DFT results

With EAM (force field), we obtain for Ni3Pd (P-6m2) a C44 of 42.23 GPa, a Poisson's ratio from the Hill-averaged bulk and shear moduli of 0.327, a longitudinal acoustic velocity (polycrystalline average) of 4.710 km s⁻¹, a polycrystalline transverse sound velocity of 2.386 km s⁻¹ and a θ$_D$ from elastic constants of 346.5 K.

With DFT (PBEsol), we obtain for NiFe5Pt2 (Cmmm) a density of states within about 0.2 eV of the Fermi energy of 0.908 states/eV per atom, a degree of spin polarisation around E$_F$ of -50.52 % and a largest local magnetic moment (spin contribution) of 2.785 μ_B.

Calculations on ordered Ga$_{0.6}$Al$_{0.4}$As (#160) with PET-OMat-S (machine-learned potential) yield an E$_f$ of -0.4 eV per atom.

With DFT-LDA, we obtain for ReO3-type AlF$_3$ ((001) plane strained biaxially by +2%, remaining dimensions unchanged) an electron effective mass of 0.55 m_0.

With DFT (PBE), we obtain for Ba$_2$Hf$_2$O$_5$S (#47) (at a pressure of 6 GPa) a longest O–X distance (X = first-shell neighbor) of 2.342 Å and a dilatation ΔV/V of -4.184 %.

Calculations on ordered Mg$_{0.5}$Zn$_{0.5}$O (#46) (ε_[010] = +2.25%, uniaxial) with vdW-DF-C09 yield a volume of 12 Å^3/atom.

Calculations on MgTiO$_3$ (#99) with GW (G0W0 from PBE) yield a calculated E$_g$ (direct) of 5.041 eV. In the lab, MgTiO3 (R-3) shows a band gap of 3.7 eV (298 K).

With DFT (PBEsol), we obtain for In2FeAlO6 (C2/m) (remark: doubtful) a largest local magnetic moment (spin contribution) of 1.872 μ_B.

With DFT (PBE), we obtain for LaBiAl$_2$O$_6$ (#132) an electron effective mass of 0.47 m_0.

Calculations on ordered LiTa$_{0.5}$Nb$_{0.5}$O$_3$ (#5) (-2.25% equibiaxial strain in (001)) with DFT-LDA yield a volume of 11 Å^3/atom.

With rVV10, we obtain for Na2SrGeS4 (I-42m) (-1.5% uniaxial strain along [001]) a calculated E$_g$ (direct) of 2.489 eV. As measured, unstrained Na2SrGeS4 (R3c) has a band gap of 3.8 eV (powder, optical absorption edge).

Calculations on Mn$_3$GaN (#221) ((111)-layered antiferromagnetic order) with SCAN yield a total magnetic moment per atom of 0.0 μB/atom.

Calculations on antifluorite Mg2Ge (Fm-3m) with WC yield a VRH shear modulus G of 43.51 GPa, an isotropic Young's modulus in the Voigt–Reuss–Hill (VRH) scheme of 102.4 GPa, a C11 of 112.0 GPa, a C12 of 23.08 GPa, a C44 of 42.88 GPa and a Poisson's ratio from the Hill-averaged bulk and shear moduli of 0.176. As measured, Mg2Ge (Fm-3m) has a shear modulus of 46.8 GPa (Voigt average from measured stiffnesses), a C11 of 117.9 GPa, a C12 of 23 GPa (sound velocities) and a C44 of 47 GPa (single crystal, 298 K, adiabatic).

With DFT (PBEsol), we obtain for weberite-type Y$_3$TaO$_7$ (#20) an electron effective mass of 1.12 m_0.

With DFT-LDA, we obtain for MgMn (#221) (remark: not the ground state) a density of states within about 0.2 eV of the Fermi energy of 0.882 states/eV per atom, an average band velocity magnitude at E$_F$ of 2.737 10⁵ m/s, a degree of spin polarisation around E$_F$ of -31.06 % and a largest local magnetic moment (spin contribution) of 3.150 μ_B.

With HSE06 hybrid DFT, we obtain for wurtzite GaAs (P63mc) a calculated E$_g$ (direct) of 1.316 eV. In the lab, GaAs (F-43m) shows a band gap of 1.43 eV (bulk).

With revTPSS, we obtain for Nb$_2$ZrN$_3$ (#139) a density of states within about 0.2 eV of the Fermi energy of 0.432 states/eV per atom.

Calculations on CdTaVO6 (Cm) with HSEsol yield a calculated band-gap energy of 3.4 eV.

With DFT (PBEsol), we obtain for RbPbI2Br (Pmmm) (at 8 GPa) a volume of 33 Å^3/atom.

Calculations on MnCoB$_3$ (#63) with DFT (PBE) yield a volume of 8 Å^3/atom.

Calculations on ordered Ga$_{0.75}$Al$_{0.25}$P$_{0.75}$As$_{0.25}$ (#8) (+1.5% equibiaxial strain in (010)) with MACE-MPA-0 (machine-learned potential) yield an elastic strain energy of 4.811 meV atom⁻¹ and an average in-plane stress (tensile positive) of 2.363 GPa.

Calculations on Fe$_2$CoNi (#47) with TPSS yield a calculated band-gap energy of 0.0 eV.

Calculations on hcp Hf (#194) (+0.75% equibiaxial strain in (10-10)) with DFT-LDA yield a density of states within about 0.2 eV of the Fermi energy of 0.837 states/eV per atom and an average band velocity magnitude at E$_F$ of 3.778 10⁵ m/s.

Calculations on In$_4$Ga$_2$As$_3$Sb$_3$ (#156) with DFT (PBE) yield a volume of 32 Å^3/atom.

With r2SCAN meta-GGA, we obtain for body-centered cubic Ag$_3$PO$_4$ (remark: without LO-TO splitting) a highest phonon wavenumber at q = 0 (without LO–TO splitting) of 973 1/cm.

With DFT-LDA, we obtain for Na$_3$PO$_4$ (#121) (in the unit cell of Na$_3$VO$_4$) (remark: doubtful) a directionally averaged hole effective mass (harmonic mean) of 5.284 m_0.

Calculations on Zr3Sc (Pm-3m) with DFT (PBE) yield an E$_f$ of 0.0 eV per atom.

Calculations on Ag$_2$MnSn (#225) (in the unit cell of Ni$_2$MnSn) with TPSS yield a calculated band-gap energy of 0.0 eV.

Calculations on Ti$_5$AlI$_2$ (#139) (ε_[001] = -2%, uniaxial) with DFT-LDA yield a volume of 21 Å^3/atom.

Calculations on InGa$_4$AlP$_6$ (#8) (+0.5% equibiaxial strain in (100)) with DFT (PBEsol) (remark: doubtful) yield an electron effective mass of 0.23 m_0.

With DFT (PBEsol), we obtain for TaTiC2 (P4/mmm) (+2.4% uniaxial strain along [100]) a volume of 11 Å^3/atom.

With PET-OMAD-S (machine-learned potential), we obtain for ordered Sn$_{0.125}$Si$_{0.875}$C (#6) a VRH shear modulus G of 151.2 GPa, an isotropic Young's modulus in the Voigt–Reuss–Hill (VRH) scheme of 362.7 GPa, a Poisson's ratio from the Hill-averaged bulk and shear moduli of 0.199, a theoretical Vickers hardness (H$_v$, empirical model) of 22.84 GPa, a longitudinal acoustic velocity (polycrystalline average) of 10.18 km s⁻¹ and a polycrystalline transverse sound velocity of 6.239 km s⁻¹.